Task: estimate the r2SCAN+rVV10 result for δ′-NbN (P63/mmc).
Answer: density of states within about 0.2 eV of the Fermi level 0.268 states/eV per atom and mean Fermi velocity 4.728 10⁵ m/s

Task: estimate the DFT-PBEsol result for AgCuSn (I4mm) (at 16 GPa).
Answer: density of states within about 0.2 eV of the Fermi level 0.237 states/eV per atom and mean Fermi velocity 11.00 10⁵ m/s

Q: What does DFT-PBE give for LiAg2O6 (P321)?
A: The density of states within about 0.2 eV of the Fermi level is 0.811 states/eV per atom.

Q: What does DFT-PBEsol give for orthorhombic ordered ScGe0.5Si0.5 (Amm2) (+0.5% biaxial strain in the (001) plane)?
A: The density of states within about 0.2 eV of the Fermi level is 0.507 states/eV per atom, the mean Fermi velocity is 4.418 10⁵ m/s, the energy relative to the unstrained cell is 0.644 meV/atom and the mean in-plane stress, positive in tension is 1.275 GPa.

Task: estimate the PBE+SOC result for rhombohedral antimony (R-3m) (+2% biaxial strain in the (0001) plane, other dimensions held) (remark: doubtful).
Answer: density of states within about 0.2 eV of the Fermi level 0.073 states/eV per atom

Q: What does WC give for Co3NiB2 (Fmm2)?
A: The density of states within about 0.2 eV of the Fermi level is 1.205 states/eV per atom, the spin polarisation near the Fermi level is -51.94 % and the largest spin moment on one atom is 0.856 μB.

Q: What does DFT-PBEsol give for Sn2CSi (P-4m2) (remark: doubtful)?
A: The density of states within about 0.2 eV of the Fermi level is 0.108 states/eV per atom.

Task: estimate the PW91 result for orthorhombic Nb2CSi (Pmmn) (at 8 GPa).
Answer: density of states within about 0.2 eV of the Fermi level 0.539 states/eV per atom

Task: estimate the WC result for L10 FePt (P4/mmm) (+1.6% biaxial strain in the (001) plane).
Answer: density of states within about 0.2 eV of the Fermi level 0.684 states/eV per atom, mean Fermi velocity 4.724 10⁵ m/s, spin polarisation near the Fermi level -40.97 %, largest spin moment on one atom 2.867 μB and mean in-plane stress, positive in tension 4.811 GPa
Experiment gives FePt (P4/mmm) an ordered moment of 2.8 μB (for Fe, by neutron diffraction, on a bulk sample).

Q: What does DFT-PBEsol give for monoclinic TiZrGeSi3 (C2) (-1% biaxial strain in the (001) plane)?
A: The density of states within about 0.2 eV of the Fermi level is 0.340 states/eV per atom.

Task: estimate the DFT-PBE result for half-Heusler IrMnSb (F-43m) (+0.75% biaxial strain in the (111) plane).
Answer: density of states within about 0.2 eV of the Fermi level 0.583 states/eV per atom, mean Fermi velocity 4.220 10⁵ m/s, spin polarisation near the Fermi level 22.63 %, largest spin moment on one atom 3.951 μB, energy relative to the unstrained cell 1.236 meV/atom and mean in-plane stress, positive in tension 1.312 GPa

Task: estimate the DFT (LDA) result for tetragonal CdSnS2 (P4mm) (remark: doubtful).
Answer: density of states within about 0.2 eV of the Fermi level 0.158 states/eV per atom